DFT results

[r2SCAN0] corundum-type Mg4Ta2O9: static dielectric constant = 11.3; vs expt.: static permittivity 11.5 (corundum-type, ceramic, at microwave frequencies)
[revTPSS] skutterudite cobalt triarsenide: lattice constant a = 8.164 Å; vs expt.: a = 8.206 Å (diffraction)